With r2SCAN+rVV10, we obtain for Sc3CrO6 (space group R-3) (remark: in its own antiferromagnetic order) a magnetization M of 0.00 Bohr magnetons per atom.

With revTPSS, we obtain for Ti2Ag (space group I4/mmm) a formation energy from the elements of -0.06 eV per atom. In experiments on it, the formation enthalpy is -6.901 kJ/mol (powder, direct synthesis calorimetry).